DFT results

crystal & symmetry & case & functional & remark & result & observed \\
\hline
GaLi$_{2}$ & Cmcm & [010] axis strained by +2%, remaining dimensions unchanged & PBEsol & - & lowest optical phonon at the zone centre (negative if imaginary) 74.25 cm⁻¹ & - \\
CdO & Fm-3m & -2.4% uniaxial strain along [001], other dimensions held & PBEsol & without LO-TO splitting & top optical phonon 320 cm⁻¹ & unstrained CdO (rocksalt, Fm-3m): highest zone-centre phonon 262 cm⁻¹ (infrared measurements) \\
SrSnF6 & R-3 & - & HSE06 & - & energy of formation -3.15 eV per atom & - \\
AlGa$_{6}$AsSb$_{6}$ & Imm2 & +1% uniaxial strain parallel to [100] & r²SCAN & - & lowest optical phonon at the zone centre (negative if imaginary) 41.34 cm⁻¹ & - \\
RuBaP & P4/nmm & - & GAM & - & volume 26.8 Å³ per atom & - \\
CuGa2AsS2 & I-4m2 & - & PBEsol & - & energy of formation -0.48 eV per atom & - \\
BeMg3Se4 & I-42m & - & B3LYP+SOC & - & computed smallest direct gap 4.059 eV & - \\
ordered ReSSe$_{0.5}$Te$_{0.5}$ & P3m1 & - & r2SCAN+rVV10 & without LO-TO splitting & top optical phonon 392 cm⁻¹ & - \\